compound  space group  system  measured  method  remark  result
zirconium tantalum carbide (ZrTa2C2)  Immm, no. 71  -  -  r2SCAN+D3(BJ)  -  volume 13.8 A^3/atom
chalcopyrite CuBS2  -  (110) biaxial strain, ε = +3%  -  PET-OMat-S (machine-learned potential)  -  E(ε) − E(0) 18.01 meV atom⁻¹; mean in-plane stress (negative in compression) 6.532 GPa
Hg4CdSeTe4  R3m, no. 160  strained +3.6% in shear between [11-20] and [0001]  -  PET-OMat-S+D3(BJ) (machine-learned potential)  -  E(ε) − E(0) 1.433 meV atom⁻¹; σ_shear 0.384 GPa
scandium thallium indium telluride (Sc3TlIn2Te6)  C2/m, no. 12  -  -  HSE  -  shear sound speed (polycrystalline) 1.922 km s⁻¹; Debye temperature (elastic) 201.3 K
Zr2MoAg  P4/mmm  -  -  HSE  -  softest optical mode frequency at q = 0 (negative if unstable) 71.00 cm^-1
CaCdAsH  P63mc  -  -  SevenNet-0 (machine-learned potential)  without LO-TO splitting  highest optical phonon frequency at Γ 1145 cm^-1
lead titanium oxide (Pb2Ti3O8)  C2/m, no. 12  (010) biaxial strain, ε = +1.5%  -  GGA-PBEsol  -  volume 13.8 A^3/atom
Hf4ZnGaC2  P-6m2  -  -  rVV10  -  volume 16.7 A^3/atom
Cu2CdSiSe3Te  Cm  -  -  TASK  -  electron band mass 0.16 m₀
B1 magnesium sulfide  -  -  volume 17.61 Å³/atom (diffraction)  r2SCAN+D4  -  volume 17.3 A^3/atom
FeCu2Ga4  I4/mmm  -3% biaxial strain in the (100) plane  -  r²SCAN  -  softest optical mode frequency at q = 0 (negative if unstable) 54.55 cm^-1
B2 rhodium aluminide  Pm-3m, no. 221  -  a = 2.986 Å (CsCl type), density 8.1 g/cm³ (X-ray)  r²SCAN  -  unit-cell parameter a 2.978 Å; crystallographic density Dx 8.168 g/cm³; mean nearest-neighbour distance 2.579 Å; shortest Al–X distance (X in the first shell) 2.579 Å; distance from aluminum to the furthest atom in its first coordination sphere 2.579 Å
AgPS  Pnma, no. 62  -  -  DFT-LDA  -  enthalpy of formation -0.17 eV/atom
calcium magnesium aluminum selenide (Ca2MgAl2Se6)  P1, no. 1  -  -  rSCAN  -  orientationally averaged effective hole mass (harmonic average) 1.793 m₀
PbGeSi2O8  Immm, no. 71  -  -  HSE  -  calculated smallest direct gap 3.392 eV
cadmium aluminum oxide (CdAl4O7)  C2/c, no. 15  -  -  r2SCAN+D4  -  volume 12.1 A^3/atom
yttrium(III) sulfide  P-3m1, no. 164  -  -  r²SCAN  without LO-TO splitting  highest optical phonon frequency at Γ 308 cm^-1
ordered In0.75Ga0.25As  P-4m2, no. 115  +1.5% equibiaxial strain in (110), other strain components zero  -  GGA-PBEsol  without LO-TO splitting  highest optical phonon frequency at Γ 234 cm^-1
intermetallic NiIn4  Pm-3m, no. 221  -  -  GGA-PBEsol  -  bulk modulus B 60 GPa
intermetallic Nb2Co3Cu  R-3m, no. 166  -  -  r²SCAN  doubtful: the cells may be in different spin or electronic states, so their differences needn't come from the stated change  mean density of states in a window of roughly ±0.2 eV centred on EF 1.228 states/eV per atom; G_VRH 109.6 GPa; polycrystalline Young's modulus (Hill) 284.8 GPa; second-order elastic constant C11 406.3 GPa; second-order elastic constant C12 149.6 GPa; second-order elastic constant C13 155.1 GPa
intermetallic IrRh5Ni3  P31m, no. 157  -  -  r²SCAN  -  net spin moment 0.39 μ_B/atom
hexagonal PtSn  -  (0001) biaxial strain, ε = -0.75%  -  SG4  -  softest optical mode frequency at q = 0 (negative if unstable) 83.90 cm^-1
lead germanide (Pb3Ge5)  R3m, no. 160  -  -  r²SCAN  -  mean density of states in a window of roughly ±0.2 eV centred on EF 0.331 states/eV per atom
gold cadmium gallium telluride (AuCd2GaTe4)  I-42m, no. 121  -  -  optB88-vdW  -  volume 33.4 A^3/atom